At the HSE06 level, ordered CsLaTe0.5Se1.5 (P3m1, No. 156) (+3% biaxial (11-20) strain at constant perpendicular cell length) shows a computed E_g (direct) of 2.828 eV, a hole effective mass (harmonic mean over directions) of 0.684 m₀, a strain-induced change in total energy of 14.06 meV per atom and a mean in-plane stress (negative in compression) of 1.878 GPa.

At the MACE-MPA-0 (machine-learned potential) level, ilmenite-type TiNiO3 (uniaxially strained by -1% along [0001]) shows a cell volume per atom of 10.4 A^3/atom. Measurements on unstrained TiNiO3 (R-3) find a volume of 10.11 Å³/atom (diffraction).